First-principles data

DFT (PBE) predicts that Nb2W4Ta (space group Fmm2) has a volume of 17 Å³ per atom.
DFT (PBEsol) gives Co6 Ge4 Mg1 Si2 (space group P-6m2, hexagonal) a volume of 12 Å³ per atom.
SevenNet-l3i5 (machine-learned potential) predicts that Hf1 O6 Sr2 Ti1 (space group I4/m, tetragonal) has a volume of 13 Å³ per atom.
GFN1-xTB (tight binding) predicts that As3 Ga4 P1 (space group P-43m, cubic) has a volume of 24 Å³ per atom.
DFT (PBEsol) predicts that anatase HfO2 (space group I41/amd) has a volume of 14 Å³ per atom. As measured, HfO2 (P21/c) has a volume of 11.53 Å³/atom (diffraction).
DFT (PBE) predicts that As3 Ga4 In6 P6 Sb1 (space group Pm, monoclinic) has a volume of 26 Å³ per atom.
DFT (PBEsol) gives Ge1 Pd2 Si1 (space group Pmn2<sub>1</sub>, orthorhombic) a volume of 15 Å³ per atom.
DFT (LDA) predicts that TaNb3O10 (space group Cm) has a volume of 14 Å³ per atom.
PBE+D3(BJ) predicts that Mo3SeS5 (space group Cm) has a volume of 18 Å³ per atom.
DFT (PBEsol) predicts that Ba2 O9 Sn1 Sr1 Zr2 (space group Cmmm, orthorhombic) has a volume of 14 Å³ per atom.
rev-vdW-DF2 predicts that Ge1 Mg1 O6 Ti2 (space group R3, rhombohedral) has a volume of 11 Å³ per atom.
SevenNet-0 (machine-learned potential) gives F6 K1 Sb1 (space group P4<sub>2</sub>/mcm, tetragonal) a volume of 18 Å³ per atom.
DFT (PBEsol) predicts that Pb1 Se1 Sn1 Te1 (space group R3m, rhombohedral) has a volume of 30 Å³ per atom.
DFT (LDA) predicts that Co1 Fe1 Re1 Ti1 (space group P4mm, tetragonal) has a volume of 12 Å³ per atom.
PET-OMat-S (machine-learned potential) predicts that Ir5 Ru1 (space group C2/m, monoclinic) has a volume of 14 Å³ per atom.
Stillinger-Weber (force field) predicts that Cd1 Hg1 S1 Te1 (space group P3m1, trigonal) has a volume of 29 Å³ per atom.
DFT (PBE) gives C1 Ca1 N2 (space group R-3m, rhombohedral) a volume of 15 Å³ per atom. Measurements on C1 Ca1 N2 (R-3m) find a volume of 14.54 Å³/atom (diffraction).
DFT (PBE) gives C2 Ta1 V1 (space group P4/mmm, tetragonal) a volume of 10 Å³ per atom.
DFT (PBE) predicts that Cl4 H8 Li3 Na1 O4 (space group C2/m, monoclinic) has a volume of 12 Å³ per atom.
DFT (r2SCAN) gives Mg1 O4 Zn3 (space group Pm, monoclinic) a volume of 12 Å³ per atom.
PET-OMAD-S (machine-learned potential) gives Cu2SnS3 (space group Cc) a volume of 20 Å³ per atom. As measured, it has a volume of 20.11 Å³/atom (diffraction).
DFT (PBE) gives S4 Se3 Te1 Zn8 (space group Pm, monoclinic) a volume of 23 Å³ per atom.
DFT (PBEsol) predicts that C2 Ta1 Zr1 (space group P4/mmm, tetragonal) has a volume of 12 Å³ per atom.
DFT (PBEsol) predicts that anatase IrO<sub>2</sub> (space group I4<sub>1</sub>/amd, tetragonal) has a volume of 12 Å³ per atom. In the lab, IrO2 (P42/mnm) shows a volume of 10.68 Å³/atom (diffraction).
DFT (PBE) predicts that F4 Li3 Na1 (space group Pm-3m, cubic) has a volume of 10 Å³ per atom.
PET-OMAD-S (machine-learned potential) predicts that hcp Cu (space group P6<sub>3</sub>/mmc, hexagonal) has a volume of 11 Å³ per atom. Experimentally, Cu (Fm-3m) has a volume of 11.58 Å³/atom (diffraction).
PET-OMat-S (machine-learned potential) predicts that Te4 Ti5 (space group I4/m, tetragonal) has a volume of 22 Å³ per atom. Experimentally, it has a volume of 21.65 Å³/atom (diffraction).
MACE-MPA-0 (machine-learned potential) gives Ge1 Si3 Sn2 (space group Imm2, orthorhombic) a volume of 25 Å³ per atom.
MACE-MPA-0 (machine-learned potential) predicts that 2H-ScCuO<sub>2</sub> (space group P6<sub>3</sub>/mmc, hexagonal) has a volume of 13 Å³ per atom. Experiment gives ScCuO2 (P63/mmc) a volume of 12.79 Å³/atom (250 K, diffraction).
optB88-vdW gives Cd2 O4 Sn1 (space group Pbam, orthorhombic) a volume of 13 Å³ per atom. Measurements on it find a volume of 12.51 Å³/atom (diffraction).
PET-OMAD-S+D3(BJ) (machine-learned potential) gives Al1 Cl3 (space group C2/m, monoclinic) a volume of 21 Å³ per atom. Experiment gives it a volume of 22.09 Å³/atom (diffraction).
rigid-ion Morse (force field) gives Ge1 O4 Si1 (space group P2<sub>1</sub>2<sub>1</sub>2, orthorhombic) a volume of 9 Å³ per atom.